{"compound": "Ba-Ca-Ni compound Ba₃CaNi", "space_group": "No. 166", "system": "Fe substituting for Ni, 1 in 7", "method": "HSE06 hybrid DFT", "remark": "doubtful: it includes the strain energy of another functional's geometry", "substitutional energy [eV]": 1.55}
{"compound": "Al2B5N7", "space_group": "R3m", "system": "Zn substituting for B (site 2 of 5), 20% Zn", "method": "DFT-LDA", "calculated largest energy gap near the Fermi level [eV]": 2.159, "calculated E_gap (HOMO-LUMO) [eV]": 0.000}
{"compound": "zirconium iron arsenide Zr₆FeAs₂", "space_group": "No. 189", "system": "Pb substituting for As, 1 in 6", "method": "DFT-LDA", "N(E) within ~0.4 eV of EF [states/eV per atom]": 0.961}
{"compound": "CdAlSbS", "space_group": "No. 160", "system": "(112̄0) slab, 4.3 Å film", "method": "HISS", "remark": "doubtful: it includes the strain energy of another functional's geometry", "surface energy σ [J/m²]": 0.41}
{"compound": "indium gallium phosphide In₃Ga₂P₅", "space_group": "No. 119", "system": "(100) slab, 6.0 Å film", "method": "r2SCAN meta-GGA", "VBM depth below vacuum [eV]": 5.36}
{"compound": "Ca-La-Ir compound CaLa₂Ir", "space_group": "No. 166", "method": "DFT (PBEsol)", "heat of formation [eV/atom]": -0.36}
{"compound": "Pt-Pd-In compound PtPdIn", "space_group": "No. 12", "system": "(010) slab, 8.2 Å film", "method": "r2SCAN meta-GGA", "N(E) within ~0.2 eV of EF [states/eV per atom]": 0.428}
{"compound": "YRu₂CP", "space_group": "No. 63", "system": "(100) slab, 7.5 Å film", "method": "r2SCAN+SOC", "work function [eV]": 4.02}
{"compound": "gold thallium sulfide AuTlS₂", "space_group": "No. 127", "system": "Ag substituting for Au, 1 in 8", "method": "r2SCAN+rVV10", "substitutional energy [eV]": 0.53}
{"compound": "KLaSiSe₄", "space_group": "No. 4", "method": "HSE06 hybrid DFT", "calculated largest energy gap near the Fermi level [eV]": 3.131, "calculated E_gap (HOMO-LUMO) [eV]": 3.131}
{"compound": "CuBSSe", "space_group": "Cc", "system": "(010) surface, 14.4 Å film", "method": "HISS", "calculated lowest direct bandgap [eV]": 2.884}
{"compound": "calcium rhodium nitride CaRhN", "space_group": "No. 131", "system": "neutral N vacancy, 24-atom cell", "method": "r2SCAN+SOC", "N(E) within ~0.4 eV of EF [states/eV per atom]": 0.598}
{"compound": "barium zirconium chromium oxide Ba₃ZrCr₂O₉", "space_group": "No. 164", "system": "neutral H interstitial, 30-atom cell", "method": "r2SCAN meta-GGA", "remark": "doubtful: the cell's symmetry or starting geometry may have kept it from a lower structure", "largest displacement of a host atom [Å]": 0.235}
{"compound": "Ag3In4Sn", "space_group": "P3m1", "system": "neutral Sn-on-Ag antisite (site 1 of 3), 32-atom cell, from the pure elements", "method": "BLYP", "remark": "doubtful: it includes the strain energy of another functional's geometry", "formation energy [eV]": 0.72}
{"compound": "hafnium zirconium tin sulfide Hf₂ZrSnS₈", "space_group": "No. 6", "system": "two-dimensional crystal, 2 layers", "method": "r2SCAN+D3(BJ)", "orientationally averaged effective hole mass (harmonic average) [m0]": 0.378}
{"compound": "potassium barium vanadium fluoride KBaVF₆", "space_group": "No. 156", "method": "PBEsol+U", "maximum atom-resolved spin moment [μ_B]": 1.876}
{"compound": "Cs₂PdI₂Cl₄", "space_group": "No. 139", "method": "r2SCAN meta-GGA", "a [Å]": 8.223, "lattice constant c [Å]": 8.916, "expt.": "a = 8.146, c = 8.991 Å"}
{"compound": "nickel titanium oxide NiTi₂O₅", "space_group": "No. 63", "system": "(001) slab, 4.9 Å film", "method": "HSE06 hybrid DFT", "maximum atom-resolved spin moment [μ_B]": 1.731}
{"compound": "La-Fe-Al compound LaFeAl₄", "space_group": "No. 51", "system": "(001) slab, 6.9 Å film", "method": "AM05", "remark": "doubtful: it includes the strain energy of another functional's geometry", "surface energy σ [J/m²]": 1.34}
{"compound": "La-Rh-Pd-Ga compound LaRhPdGa₂", "space_group": "No. 129", "system": "neutral Pd on the Rh site, 30-atom cell, from the pure elements", "method": "r2SCAN+D3(BJ)", "formation energy [eV]": 0.23}
{"compound": "Sc-Ti-Ni compound ScTiNi₂", "space_group": "No. 123", "system": "Pt substituting for Ni, 12.5% Pt", "method": "r2SCAN meta-GGA", "N(E) within ~0.4 eV of EF [states/eV per atom]": 0.851}
{"compound": "Zr-Ti-Fe compound ZrTiFe₂", "space_group": "No. 123", "system": "vanadium substituting for Ti, 1 in 8", "method": "DFT (PBEsol)", "N(E) within ~0.4 eV of EF [states/eV per atom]": 0.773}
{"compound": "scandium vanadium boride ScV₃B₈", "space_group": "No. 191", "system": "neutral B vacancy (site 1 of 2), 48-atom cell, from the pure elements", "method": "r2SCAN meta-GGA", "formation energy [eV]": 2.56}
{"compound": "YLu₃Sc₄In₂N₁₀", "space_group": "No. 5", "method": "HSE06 hybrid DFT", "calculated bandgap [eV]": 1.86}